Computed values

MgSc₂N [P6₃/mmc, no. 194] was studied in GGA-PBEsol, where its cell volume per atom equals 17 Å^3/atom.
Within GGA-PBEsol, HfZr₃Mo₂Si₄ [Amm2, no. 38] is found to have a cell volume per atom of 17 Å^3/atom.
ZrPt₂Si₂ [Fmmm, no. 69] was studied in r²SCAN, where its cell volume per atom equals 16 Å^3/atom.
Experimentally, HoTiGe (P4/nmm) has a volume of 20.34 Å³/atom (diffraction). HoTiGe [P4/nmm, no. 129] was studied in PET-OMat-S (machine-learned potential), where its cell volume per atom equals 21 Å^3/atom.
UWC₂ [Pnma, no. 62] was studied in r²SCAN+D3(BJ), where its cell volume per atom equals 12 Å^3/atom.
Pt₂Al [Pnma, no. 62] was studied in r²SCAN, where its cell volume per atom equals 15 Å^3/atom.
Within GGA-PBEsol, Hf₃Ga₃AlTl₅ [F222, no. 22] is found to have a cell volume per atom of 20 Å^3/atom.
Na₅H₄F [C2/m, no. 12] was studied in GGA-PBEsol, where its cell volume per atom equals 13 Å^3/atom.
US₂Cl₂ [R-3m, no. 166] was studied in r²SCAN+D3(BJ), where its cell volume per atom equals 28 Å^3/atom.
Within PET-MAD-S 1.6 (machine-learned potential), Nb₄Mo₈IrRh₃ [Cm, no. 8] is found to have a cell volume per atom of 16 Å^3/atom.
SrMgAu₂Ge₂ [P-3m1, no. 164] was studied in r²SCAN+SOC, where its cell volume per atom equals 21 Å^3/atom.
Within PET-OMat-S (machine-learned potential), rock salt InSe is found to have a cell volume per atom of 26 Å^3/atom.
NaIn₂I₃ [Immm, no. 71] was studied in GGA-PBEsol, where its cell volume per atom equals 37 Å^3/atom.
Within LAK, Zr₂TaSi₂ [P4/mbm, no. 127] is found to have a cell volume per atom of 18 Å^3/atom.
MoIr₅RhGa [Pmmm, no. 47] was studied in PET-MAD-S 1.6 (machine-learned potential), where its cell volume per atom equals 14 Å^3/atom.
Cs₃CrF₆ [Fm-3m, no. 225] was studied in GGA-PBEsol, where its cell volume per atom equals 20 Å^3/atom.